{"formula": "CsErS2", "sg": "R-3m", "case": "-1.2% biaxial strain in the (0001) plane", "xc": "GGA-PBEsol", "unit-cell parameter a [angstrom]": 3.990, "lattice parameter c [angstrom]": 23.70, "density ρ [g/cc]": 5.552, "mean nearest-neighbour distance [angstrom]": 2.888, "shortest center-to-vertex distance in the Cs coordination polyhedron [angstrom]": 3.413, "longest Cs–neighbour distance in the first coordination sphere [angstrom]": 3.413, "experiment": "unstrained CsErS2 (R-3m): a = 4.039, c = 24.017 Å"}
{"formula": "L21 HfCo2Ga", "case": "ε_[111] = -2%, uniaxial", "xc": "GGA-PBEsol", "wavenumber of the lowest-lying optical phonon at the Brillouin zone centre (negative if imaginary) [1/cm]": 190.6}
{"formula": "CdBeSSe", "sg": "Pmn2_1, orthorhombic", "case": "+1.6% biaxial strain parallel to (001)", "xc": "r²SCAN", "remark": "without LO-TO splitting", "top zone-centre optical mode [1/cm]": 545}
{"formula": "W2S3Te", "sg": "P3m1, trigonal", "case": "uniaxial ε_[11-20] = +2%, ε⊥ = 0", "xc": "HSE06+D3(BJ)", "calculated lowest direct band-gap energy E_dir [eV]": 1.203}
{"formula": "Nb3Pt4", "sg": "I4/mmm, tetragonal", "xc": "HSE", "mean atomic volume [Å3/atom]": 16.4}
{"formula": "Li4HfPtO6", "sg": "C2, monoclinic", "xc": "r²SCAN", "mean electronic dielectric constant ε∞": 4.316, "long-wavelength refractive index n∞ averaged over polarisation directions": 2.078}
{"formula": "Al4GaN5", "sg": "Immm, orthorhombic", "xc": "r²SCAN", "unit-cell parameter a [angstrom]": 2.882, "lattice parameter b [angstrom]": 4.076, "lattice parameter c [angstrom]": 14.42, "density ρ [g/cc]": 4.856, "mean nearest-neighbour distance [angstrom]": 2.021}
{"formula": "Fr2LuAgBr6", "sg": "Fm-3m, cubic", "case": "ε_[110] = +0.75%, uniaxial", "xc": "r²SCAN", "calculated lowest direct band-gap energy E_dir [eV]": 4.013}
{"formula": "spinel magnesium orthogermanate", "case": "+1% biaxial strain parallel to (001)", "xc": "GGA-PBEsol", "wavenumber of the lowest-lying optical phonon at the Brillouin zone centre (negative if imaginary) [1/cm]": 192.3, "mean electronic dielectric constant ε∞": 3.461, "long-wavelength refractive index n∞ averaged over polarisation directions": 1.860, "extraordinary minus ordinary refractive index": -0.010, "experiment": "unstrained Mg2GeO4 (Fd-3m): refractive index = 1.769 (powder, at 589 nm, grain immersion in white light)"}
{"formula": "CoNi3", "sg": "I4/mmm, tetragonal", "xc": "PBEsol+SOC", "near-Fermi-level density of states (DOS, window half-width ≈ 0.2 eV) [states/eV per atom]": 1.308, "maximum local spin moment [Bohr magnetons]": 1.708, "maximum on-site orbital magnetic moment (absolute value) [Bohr magnetons]": 0.081, "experiment": "CoNi3 (alloy, Fm-3m): ordered moment = 1.9 μB (for Co, neutron diffuse scattering)"}
{"formula": "LaAgZnGa2", "sg": "F222, orthorhombic", "xc": "GGA-PBEsol", "mean atomic volume [Å3/atom]": 19.7}
{"formula": "Mg2Zn5STe6", "sg": "R3m, rhombohedral", "xc": "PET-OMat-S (machine-learned potential)", "wavenumber of the lowest-lying optical phonon at the Brillouin zone centre (negative if imaginary) [1/cm]": 20.48}
{"formula": "SiGeO4", "sg": "I-4m2, tetragonal", "xc": "GGA-PBEsol", "wavenumber of the lowest-lying optical phonon at the Brillouin zone centre (negative if imaginary) [1/cm]": 256.9, "lattice thermal conductivity at room temperature, averaged over x, y and z [W/(m K)]": 33.33, "lattice thermal conductivity perpendicular to the c axis at room temperature [W/(m K)]": 34.03, "lattice thermal conductivity parallel to c (300 K) [W/(m K)]": 31.92, "directionally averaged lattice thermal conductivity at room temperature without isotope scattering [W/(m K)]": 34.16}
{"formula": "NaLiZn2I6", "sg": "Cm, monoclinic", "xc": "LDA", "remark": "doubtful: it includes the strain energy of another functional's geometry", "formation energy per atom [eV atom⁻¹]": -1.10}
{"formula": "In3Al2GaP5Bi", "sg": "Cm, monoclinic", "xc": "MS-PBEl", "remark": "doubtful: it includes the strain energy of another functional's geometry", "formation energy per atom [eV atom⁻¹]": -0.25}
{"formula": "In2Ga2Se3Te", "sg": "R3m, rhombohedral", "xc": "r²SCAN+D3(BJ)", "unit-cell parameter a [angstrom]": 3.969, "lattice parameter c [angstrom]": 50.02, "density ρ [g/cc]": 5.355, "mean nearest-neighbour distance [angstrom]": 2.568}